DFT results

[HSEsol] cubic La3AlC in Pm-3m: lowest ω_opt(Γ) (< 0 if imaginary) = -310.1 cm^-1
[GGA-PBEsol] rhombohedral FrYSe2 in R-3m: static ε_r = 13.6
[r2SCAN meta-GGA] rhombohedral ScAuO2 in R-3m, +3% (0001) biaxial strain, out-of-plane dimension fixed: E_strain = 20.19 meV per atom, average of the two in-plane principal stresses (tension taken as positive) = 7.594 GPa
[r2SCAN meta-GGA] tetragonal CaAu2AlS4 in I-42m: formation enthalpy = -0.95 eV/atom
[MACE-MPA-0 (machine-learned potential)] hexagonal La2Co2I in P-6m2: C44 = 16.11 GPa, Hill-averaged Poisson ratio = 0.339, longitudinal sound speed in the polycrystalline material = 3.232 km/s, polycrystalline shear wave velocity = 1.597 km/s, Debye characteristic temperature from elastic data = 180.1 K
[PET-MAD-S 1.6 (machine-learned potential)] rhombohedral In5P2AsSb2 in R3m: C44 = 22.28 GPa, Hill-averaged Poisson ratio = 0.299, Vickers hardness predicted by an empirical model = 3.677 GPa, longitudinal sound speed in the polycrystalline material = 3.994 km/s, polycrystalline shear wave velocity = 2.138 km/s, Debye characteristic temperature from elastic data = 229.4 K
[MACE-MPA-0 (machine-learned potential)] tetragonal IrPtNiAl3 in P4mm: bulk modulus B_0 = 207 GPa
[rMS-RPBEl] cubic Rh4Sn3Pb5 in P-43m, under uniaxial strain of +1.2% in the [110] direction: E_strain = 0.129 meV per atom, uniaxial stress (tension positive) = 0.308 GPa
[PET-OMAD-S (machine-learned potential)] gamma-TaNO, biaxially strained by -1.2% in the (100) plane: V/N = 13.2 Å³/atom; vs experiment: unstrained TaNO (C2/m): volume = 13.51 Å³/atom (diffraction)
[r2SCAN meta-GGA] rhombohedral MgLaAg2 in R-3m: bulk resistivity × MFP, basal plane = 9.722 10⁻¹⁶ Ω m², ρ × λ parallel to the c axis = 18.96 10⁻¹⁶ Ω m²
[LMBJ] orthorhombic Al3P2As in Pmn21: hole conductivity effective mass (directional harmonic mean) = 0.459 m_0
[GGA-PBEsol] hexagonal HfCu2Al in P63/mmc: C33 = 271.0 GPa, C44 = 77.94 GPa, Hill-averaged Poisson ratio = 0.268, longitudinal sound speed in the polycrystalline material = 5.211 km/s, polycrystalline shear wave velocity = 2.933 km/s, Debye characteristic temperature from elastic data = 395.9 K
[GGA-PBEsol] trigonal Mg2Y3Zn in P-3m1 (remark: without LO-TO splitting): top zone-centre optical mode = 241 cm^-1
[r2SCAN meta-GGA] monoclinic In2Ga in C2/m, at the lattice parameters of In2Sn (remark: doubtful): density of states within about 0.2 eV of the Fermi energy = 0.453 states/eV per atom
[SCAN+rVV10] monoclinic InBr3 (indium(III) bromide) in C2/m: formation enthalpy = -1.17 eV/atom; vs experiment: formation enthalpy = -97.2 kcal/mol (298 K)
[HSE06 hybrid DFT] orthorhombic MgIr3 in Imm2, at 12 gigapascals: theoretical energy gap = 0.00 eV
[HSE06 hybrid DFT] orthorhombic La2Se3 (lanthanum(III) selenide) in Fddd: theoretical energy gap = 2.60 eV; vs experiment: La2Se3 (I-43d): band gap = 2.3 eV
[HSE06 hybrid DFT] trigonal YTi2N3 in P-3m1: C33 = 474.1 GPa, C44 = 181.1 GPa, Hill-averaged Poisson ratio = 0.237, longitudinal sound speed in the polycrystalline material = 8.930 km/s, polycrystalline shear wave velocity = 5.243 km/s, Debye characteristic temperature from elastic data = 784.2 K
[HSE06 hybrid DFT] normal spinel magnesium orthostannate in Fd-3m: theoretical min. direct gap = 3.749 eV
[HSE06+D3(BJ)] monoclinic SOI2 in P21/m: V/N = 29.4 Å³/atom
[r2SCAN meta-GGA] monoclinic Mg4CdZnO6 in C2/m: hole conductivity effective mass (directional harmonic mean) = 1.066 m_0
[r2SCAN meta-GGA] Rb2MgGeTe4 in I-42m, +1.6% biaxial strain in the (100) plane, other dimensions held: theoretical energy gap = 1.20 eV
[r2SCAN-L] pyrite-type GeN2, biaxially strained by +1% in the (001) plane: V/N = 8.8 Å³/atom
[HSE06 hybrid DFT] rhombohedral Mg5SSeTe3 in R3m: lowest ω_opt(Γ) (< 0 if imaginary) = 29.42 cm^-1
[SG4] NiAlSb in F-43m: density of states within about 0.2 eV of the Fermi energy = 0.289 states/eV per atom, ⟨v_F⟩ = 6.822 10⁵ m/s, G_VRH = 48.02 GPa, VRH-averaged elastic modulus E = 126.6 GPa, C11 = 177.4 GPa, C12 = 85.74 GPa
[WC] BaCaMg in I4mm, +2% biaxial strain in the (110) plane, other dimensions held (remark: doubtful: it relaxed to a cell whose proportions differ from the given one's by over 8%): density of states within about 0.2 eV of the Fermi energy = 0.892 states/eV per atom, ⟨v_F⟩ = 3.738 10⁵ m/s, E_strain = 4.659 meV per atom, average of the two in-plane principal stresses (tension taken as positive) = 0.961 GPa
[r2SCAN meta-GGA] MgCd2P2 in P-3m1: formation enthalpy = -0.30 eV/atom
[GGA-PBEsol] cubic PtNi3Al4 in Im-3m: density of states within about 0.2 eV of the Fermi energy = 0.397 states/eV per atom
[r2SCAN meta-GGA] SrPdMnSiGe in C2: density of states within about 0.4 eV of the Fermi energy = 0.413 states/eV per atom, DOS spin polarization near E_F = 21.22 %, Γ-point frequency of the computational cell's topmost phonon branch = 306.5 cm^-1, maximum spin magnetic moment on a single atom = 3.789 μB, formation energy referenced to the I-4m2 phases of SrPdMnGe2 and SrPdMnSi2 = -1.157 meV per atom
[r2SCAN+D3(BJ)-ATM] rhombohedral In2Al2PAs3 in R3m, +3.38% shear deformation between [1-100] and [11-20]: E_strain = 3.610 meV per atom, shear component of the stress tensor = 1.388 GPa
[DD-RSH-CAM] monoclinic In2SnBr2I2 in C2/m: theoretical energy gap = 1.71 eV
[HSE06 hybrid DFT] SrSnO3 in C2/m, on the lattice of CaSnO3: theoretical energy gap = 4.10 eV; vs experiment: unstrained SrSnO3 (perovskite, Pnma): optical gap = 4.06 eV